ordered Hf0.5Ti0.5SiC2 in No. 156, -1.5% biaxial strain parallel to (0001); GW (G₀W₀@PBE); calculated lowest direct band-gap energy E_dir 1.503 eV
PtRu3 in No. 44; LDA; calculated E_gap 0.00 eV
GaAlAs2 in P3m1; PBE; volume per atom 23.7 A^3/atom
L11 PdPt, -3% biaxial strain parallel to (0001); PBEsol; volume per atom 14.3 A^3/atom
CsCl-type MgRh; PBE; volume per atom 15.2 A^3/atom; vs measured: volume = 14.88 Å³/atom (diffraction)
TaNb2CN2 in C2, +2.4% biaxial strain in the (100) plane; PET-OMat-S (machine-learned potential); elastic strain energy 21.70 meV per atom; average of the two in-plane principal stresses (tension taken as positive) 12.64 GPa
CdZnSe2 in Pmc21; HSE06; calculated E_gap 1.46 eV; vs measured: CdZnSe2 (alloy, F-43m): band gap = 2.1 eV (experimental value quoted from Adachi's 2009 compilation)
As8B5Sc3 in No. 6; PBEsol; enthalpy of formation -0.21 eV per atom
MoN7W6 in No. 187; optB86b-vdW; near-Fermi-level density of states (DOS, window half-width ≈ 0.4 eV) 0.516 states/eV per atom
GeHf2O6 in No. 164; HSE06; calculated E_gap 3.60 eV
ordered Sn0.2Si0.8C in No. 156; MACE-MPA-0 (machine-learned potential); G_Hill 125.9 GPa; E_VRH 310.4 GPa; c11 379.4 GPa; c12 102.5 GPa; c13 81.79 GPa; c33 450.1 GPa
gallium telluride (GaTe), nanosheet, +3% in-plane biaxial strain; LDA; lowest ω_opt(Γ) (< 0 if imaginary) 42.04 cm⁻¹
BiGaPd3S2 in No. 166, +1.5% biaxial strain parallel to (10-10); PBE; cell length c 14.75 angstrom; volumetric mass density 7.979 g/cm³; mean nearest-neighbour distance 2.535 angstrom; shortest Bi nearest-neighbour distance 2.939 angstrom; maximum first-shell bond length around bismuth 2.965 angstrom; out-of-plane strain normal to (10-10) -1.571 %
sibirskite (BCaHO3), +2% biaxial strain in (001), no Poisson relaxation; HSE06@PBE; calculated lowest direct band-gap energy E_dir 6.489 eV
ordered MgZr0.5Ti0.5O3 in No. 123; PBE; G_Hill 74.16 GPa; E_VRH 193.8 GPa; c11 263.6 GPa; c12 154.8 GPa; c13 87.51 GPa
As2Ga3P in No. 44; PET-MAD-S 1.6 (machine-learned potential); volume per atom 21.9 A^3/atom
AgAuSn8 in No. 21, using the AuCuSn8 cell parameters; PBEsol; mean nearest-neighbour distance 2.828 angstrom; average nearest-neighbor distance at the 8-coordinate Ag site 2.850 angstrom
TiWO5 in Pmn21; PBE; volume per atom 13.5 A^3/atom
copper (Cu); LDA; volume per atom 10.9 A^3/atom; vs measured: volume = 11.81 Å³/atom (diffraction)
SnPtSe4, sheet, -2% biaxial strain in its plane; LDA; valence band maximum below the vacuum level 5.48 eV
VW2TaO8 in Cmm2; r2SCAN; enthalpy of formation -2.42 eV per atom
tetragonal potassium hexabromotellurate; PET-MAD-S 1.6 (machine-learned potential); enthalpy of formation -1.29 eV per atom
AgInSTe in No. 24, -2.25% axial strain in the [010] direction; PBEsol; elastic strain energy 1.083 meV per atom; uniaxial normal stress (compression negative) -0.527 GPa
MoTe4Br, sheet, +1% uniaxial strain in its plane, at right angles to a shortest lattice vector; SevenNet-0 (machine-learned potential) (remark: without LO-TO splitting); ω_max(Γ) 204 cm⁻¹
ordered Sc0.5Al0.5N in No. 141; PBE; calculated lowest direct band-gap energy E_dir 1.033 eV
HfTiIr2Si4 in Pm, at 4.5 GPa; r2SCAN; volume per atom 14.4 A^3/atom
FHZr2 in No. 115, at a pressure of 6 GPa; PBE; a-axis lattice constant 3.199 angstrom; cell length c 5.447 angstrom; volumetric mass density 6.031 g/cm³; mean nearest-neighbour distance 2.042 angstrom; average nearest-neighbor distance at the 2-coordinate Zr site 1.979 angstrom
WMo2 in Fmmm, +3.6% shear strain between [100] and [001]; PBEsol; calculated E_gap 0.00 eV
strontium titanate (SrTiO3) in No. 194, +1.2% biaxial strain parallel to (0001); CHGNet 0.3.0 (machine-learned potential); elastic strain energy 2.759 meV per atom; average of the two in-plane principal stresses (tension taken as positive) 2.895 GPa
AsH6Na3O7 in No. 146; PBE; electron effective mass m* 0.50 m0
Ge2N4Si in No. 122, -1.5% biaxial strain parallel to (100); HSE06@PBE; calculated lowest direct band-gap energy E_dir 4.296 eV
Co3GeIrSi3 in No. 146, at a pressure of 7.5 GPa; PBE; volume per atom 11.6 A^3/atom